Calculated properties

PBEsol+DMFT gives Hf2TiNi2 (Immm) a largest lasting moment of a d shell in the paramagnet of 0.126 μB, a largest instantaneous moment of a d shell of 1.636 μB and a mass enhancement of the quasiparticles of 1.097. DFT-PBEsol gives Sn2Sc2Mg (P4/mbm) a reflectance at 589 nm of 46.90 %, a refractive index at 589 nm of 2.829, an extinction coefficient at 589 nm of 2.579, a refractive index at 193 nm of 0.919 and an extinction coefficient at 193 nm of 2.368. HSE06+D3(BJ) predicts that an ultrathin sheet of TiTe2 (R-3m) (layer number N = 1) has a calculated band gap of 0.00 eV. Experiment gives bulk TiTe2 (P-3m1) a band gap of 0 eV (metallic, no gap). rVV10 predicts that Ti substituting for Sb (site 3 of 3) in SbTe (P-3m1) (1 in 18) (remark: doubtful) has a substitution energy of 1.08 eV. DFT-PBEsol gives Sc4Te4Se (P-1) a volume of 25.0 Å³/atom. DFT-HSE06 predicts that Pt6NiZn2 (Fmmm) has a calculated band gap of 0.00 eV. DFT-PBEsol gives NbLaSi3 (P6_3/mmc) a density of states within about 0.2 eV of the Fermi level of 0.493 states/eV per atom, a shear modulus (Hill average) of 83.89 GPa, a Young's modulus (Hill average) of 205.4 GPa, an elastic constant C11 of 248.6 GPa, an elastic constant C12 of 79.60 GPa and an elastic constant C13 of 61.88 GPa. DFT-r2SCAN gives PbSn5Se2S4 (C2) (remark: doubtful: the cell and its end members may not have kept one structure) an energy of mixing from PbSn5Se6 and PbSn5S6 in the C2/m structure of 2.187 meV/atom. DFT-r2SCAN predicts that a neutral vacant Ni site (site 2 of 5) in GaNi14W (P4/mmm) (32-site supercell) has a density of states within about 0.4 eV of the Fermi level of 0.911 states/eV per atom, a spin polarisation near the Fermi level of -59.10 %, a net spin moment of the cell of 11.98 μB and a largest spin moment on one atom of 0.973 μB. DFT-r2SCAN predicts that a Hg2Cd3Se2Te3(010) slab (Cm) (6.7 Å thick film) has a surface energy of 0.25 J/m2. DFT-r2SCAN gives a ScYN2(001) slab (I4_1/amd) (9.3 Å thick film) an electron affinity of 2.76 eV. rev-vdW-DF2 gives SnNbHf2S8 (P2/m) a density of states within about 0.4 eV of the Fermi level of 0.273 states/eV per atom. DFT (LDA) gives Ca2Na4Ge2ICl11 (P1) (dopant pair: middle) (remark: doubtful: it includes the strain energy of another functional's geometry) an interaction energy of the pair (negative for attraction) of 0.004 eV. PBEsol+DMFT predicts that Co4MnGe6 (I-42m) has a largest lasting moment of a d shell in the paramagnet of 3.884 μB and a largest instantaneous moment of a d shell of 3.980 μB. r²SCAN+SOC gives W4V8Zr4CN7 (Fmm2) a density of states within about 0.4 eV of the Fermi level of 0.464 states/eV per atom. DFT-HSE06 predicts that a Zr2O(001) slab (P4_2/mnm) (9.8 Å thick film) has a work function of 3.24 eV.